Computed values

According to HSE06, Sr2Re6S11 (R-3c) has a calculated band gap of 2.13 eV.

According to r2SCAN, CsCl-type CsF (Pm-3m) has a calculated band gap of 6.75 eV. Measurements on CsF (rocksalt, Fm-3m) find a band gap of 9.9 eV.

At the PBE level, NaLa2SbO6 (#14) shows a calculated band gap of 3.64 eV.

According to r2SCAN, Co3Ni2Be4P (#129) has a calculated band gap of 0.00 eV.

At the r2SCAN level, K2TcF6 (P-3m1) shows a calculated band gap of 2.81 eV.

At the DD-r2SCANH with spin-orbit coupling level, Lu2ZnZrO6 (#36) shows a calculated band gap of 6.18 eV.

According to GW (G₀W₀@r2SCAN), InGaSe2 (#160) has a calculated band gap of 1.54 eV.

At the HSE06 level, Ca2AuAs (#225) shows a calculated band gap of 0.38 eV.

According to HSE06, RbKO (#215) has a calculated band gap of 2.88 eV.

At the r2SCAN level, Eu2AlSiO6 (#5) shows a calculated band gap of 0.00 eV.

According to r2SCAN+rVV10, NbSI (#216) has a calculated band gap of 0.52 eV.

At the r2SCAN+rVV10 level, NiS4 (#10) shows a calculated band gap of 0.00 eV.

According to r2SCAN, CaNi3SiB (#191) has a calculated band gap of 0.00 eV.

According to r2SCAN, Ba7Rh13 (#164) has a calculated band gap of 0.00 eV.

According to r2SCAN+U, NiCrO2 (#166) has a calculated band gap of 0.00 eV.

At the HSE06 level, MgGa2Te2Br2 (#156) shows a calculated band gap of 2.18 eV.

According to HSE06, Mn2AlSbO6 (#146) has a calculated band gap of 3.20 eV.

According to HSE06, NaLuTe2 (I41/amd) has a calculated band gap of 1.79 eV.

According to r2SCAN, Ta4FeP (#124) (NM calculation) has a calculated band gap of 0.00 eV.

At the HSE06 level, LiThRhSn (#216) shows a calculated band gap of 1.10 eV.

At the HSE06 level, AgF2 (Pbca) shows a calculated band gap of 2.68 eV. Measurements on AgF2 (Pbca) find a band gap of 2.2 eV (alpha-AgF2, ceramic, spectroscopic ellipsometry).

At the r2SCAN level, Cu2TiBr6 (C2/m) shows a calculated band gap of 0.86 eV.

According to r2SCAN+rVV10, KNiCoTe2 (#119) has a calculated band gap of 0.00 eV.

According to HSE06, CsMgCd (#121) has a calculated band gap of 0.00 eV.

At the r2SCAN+U level, Na3LiMn2O6 (#12) shows a calculated band gap of 2.44 eV.

According to HSE06, BAsO3 (#9) has a calculated band gap of 5.39 eV.

According to HSE06, YInSe3 (#160) has a calculated band gap of 1.49 eV.

According to r2SCANh, TlAcSe2 (#141) has a calculated band gap of 2.06 eV.

At the HSE06 level, K2CrTe2 (C2/m) shows a calculated band gap of 0.47 eV.

At the r2SCAN+U level, PdCrCl6 (P2/c) shows a calculated band gap of 0.74 eV.

At the HSE06 level, Na3Mg2Cd4P5 (#166) shows a calculated band gap of 1.09 eV.

According to HSE06, BaMg5P4 (P2/c) has a calculated band gap of 2.12 eV.